Simulation summary

Li3PO4 [I-42m]; HSE06; volume 9.6 A^3/atom; vs measured: Li3PO4 (Pnma): volume 9.89 Å³/atom (diffraction)
C17H15AsO4 [P1]; r²SCAN0; theoretical min. direct gap 4.917 eV
Hf5Ru3 [P4/mmm]; r²SCAN; C33 265.8 GPa; C44 83.77 GPa; Voigt-Reuss-Hill Poisson ratio ν_VRH 0.277; longitudinal wave velocity of the polycrystalline aggregate 4.593 km/s; polycrystalline transverse sound velocity 2.551 km/s; Debye temperature (elastic) 322.8 K
KRbCd2Ir2Cl12 [C2], uniaxial [100] strain of +1%; PBEsol; strain energy per atom 0.021 meV per atom; stress along the uniaxial loading direction (positive for tension) 0.145 GPa